Computed values

Within GFN1-xTB (tight binding), NbMoS2Se2 in Pm (remark: without LO-TO splitting) is found to have a highest zone-center phonon frequency of 359 cm⁻¹.
tetragonal Si2CGe in I-42d was studied in PET-OMat-S (machine-learned potential) (remark: without LO-TO splitting), where its highest zone-center phonon frequency equals 683 cm⁻¹.
Within PET-OMat-S (machine-learned potential), tetragonal Nb3Ti2N5 in I4/mmm (remark: without LO-TO splitting) is found to have a highest zone-center phonon frequency of 557 cm⁻¹.
Within PET-OMat-S (machine-learned potential), rhombohedral GeSe in R3m (remark: without LO-TO splitting) is found to have a highest zone-center phonon frequency of 168 cm⁻¹. Measurements on GeSe (gamma, hexagonal layered, P63mc) find a highest zone-centre phonon of 269 cm⁻¹ (Raman spectroscopy).
Within SevenNet-l3i5 (machine-learned potential), Tl3B2Ta2NbO12 in Amm2 (remark: without LO-TO splitting) is found to have a highest zone-center phonon frequency of 1217 cm⁻¹.
hexagonal AgIn4 in P-6m2 was studied in DFT-LDA (remark: without LO-TO splitting), where its highest zone-center phonon frequency equals 157 cm⁻¹.
Within r²SCAN, trigonal W2Ta in P-3m1 (fixed W2Mo cell) (remark: without LO-TO splitting) is found to have a highest zone-center phonon frequency of 206 cm⁻¹.
Within PET-MAD-S 1.6 (machine-learned potential), tetragonal HfTaC2 in P4/mmm (fixed TiTaC2 cell) (remark: without LO-TO splitting) is found to have a highest zone-center phonon frequency of 702 cm⁻¹.